Computed values

Within r²SCAN, Cs2AgF4 (space group Cmce) (remark: the magnetic order is undecided) is found to have a net magnetic moment of 0.1 μB per atom. In the lab, Cs2AgF4 (Cmce) shows a saturation moment per atom of 0.1143 μB (K2NiF4-type layered perovskite, powder, 5 K, field-magnetization scan).
Na3Li4Ca4Bi5 (space group I-4) was studied in r²SCAN, where its density equals 4.44 g/cm³, its energy above competing phases equals 83 meV/atom and its cohesive energy equals 2.60 eV/atom.
PtTcCl6 (space group C2/m) was studied in r2SCAN+rVV10, where its largest atomic moment equals 1.95 μB, its magnetisation equals 0.00 T and its lead of parallel spins over the best other order equals -5.4 meV per magnetic atom.
Within HSE06 with spin-orbit coupling, LiSrN (space group P42/mmc) is found to have an excess of the least direct gap over the band gap with spin-orbit coupling in HSE06 of 0.59 eV.